Computed values

DFT (LDA) predicts that Cs5AuO2Se (P4/mmm) has a lowest Γ-point phonon frequency excluding acoustic modes (imaginary reported as negative) of 18.51 cm⁻¹. DFT-HSE06 predicts that AgYSSe (P21) has an average volume per atom of 23 Å³ per atom. DFT-r2SCAN predicts that alpha′-InAg3 (Pm-3m) has an average volume per atom of 18 Å³ per atom. In experiments on it, the volume is 17.79 Å³/atom (diffraction). DFT-PBEsol predicts that Cs2SnCl4I2 (I4/mmm) has a lowest Γ-point phonon frequency excluding acoustic modes (imaginary reported as negative) of 16.25 cm⁻¹, a R(589 nm) of 14.29 %, a refractive index at a wavelength of 589 nm of 2.188, a k (589 nm) of 0.219, a refractive index at a wavelength of 193 nm of 2.172 and a k (193 nm) of 0.998. DSH gives beta-CuCNS (R3m) (ε = +1.6% along [11-20], all other strain components zero) a calculated smallest valence-to-conduction band gap at the same k-point of 4.819 eV. As measured, CuCNS (rhombohedral beta-CuCNS, R3m) has a smallest direct gap of 3.84 eV (film, UV-vis absorption). DFT (LDA) predicts that ordered InP0.5As0.5 (P-4m2) has a calculated band-gap energy of 0.0 eV. GAM gives Al3Co3W2 (P4mm) (fixed Ti2Co3Al3 cell) a calculated band-gap energy of 0.0 eV. DFT-r2SCAN gives TaTl2CsSe4 (I-42m) a calculated band-gap energy of 2.8 eV. DFT-PBEsol predicts that MoTa2Si2C5 (P3m1) (P3m1 atomic arrangement with 0% mixed pairs) has an average volume per atom of 12 Å³ per atom. MACE-MPA-0 (machine-learned potential) gives BiSbTe3 (C2/m) (remark: doubtful: it includes the strain energy of another functional's geometry) a ΔHf of -0.1 eV per atom. PET-OMat-S (machine-learned potential) predicts that Sn2ZnFeO6 (R3) has a single-crystal elastic constant C44 of 25.19 GPa, a polycrystalline Poisson's ratio ν (Hill average) of 0.369, a polycrystalline longitudinal sound velocity of 5.551 km s⁻¹, a transverse elastic wave velocity in the polycrystal of 2.530 km s⁻¹ and a Debye temperature (elastic) of 370.2 K. DFT-HSE06 predicts that SiO2 (Ia-3d) (under biaxial strain of +0.75% in the (111) plane) has a calculated band-gap energy of 7.4 eV. Experiment gives unstrained SiO2 (phase not stated) a band gap of 8.6 eV (bulk). DFT-HSE06 predicts that ordered Hg0.4Zn0.6Se0.4S0.2Te0.4 (P1) (Cm atomic arrangement with 54% mixed pairs) (remark: doubtful: it includes the strain energy of another functional's geometry) has an energy relative to the Cm ordering with 46% unlike pairs of 0.949 meV/atom. HSE06+BSE predicts that C4H6Te2 (Fdd2) has a binding energy E_bind of the lowest momentum-direct exciton of 1.280 eV and a first bright exciton energy EX of 2.756 eV. optPBE-vdW gives La2NP (P4/nmm) an average volume per atom of 24 Å³ per atom. DFT-r2SCAN predicts that CoCeGeH (P4/nmm) (-2.4% (110) biaxial strain, out-of-plane dimension fixed) has an elastic strain energy of 14.88 meV/atom and a ⟨σ∥⟩ (tension positive) of -6.694 GPa.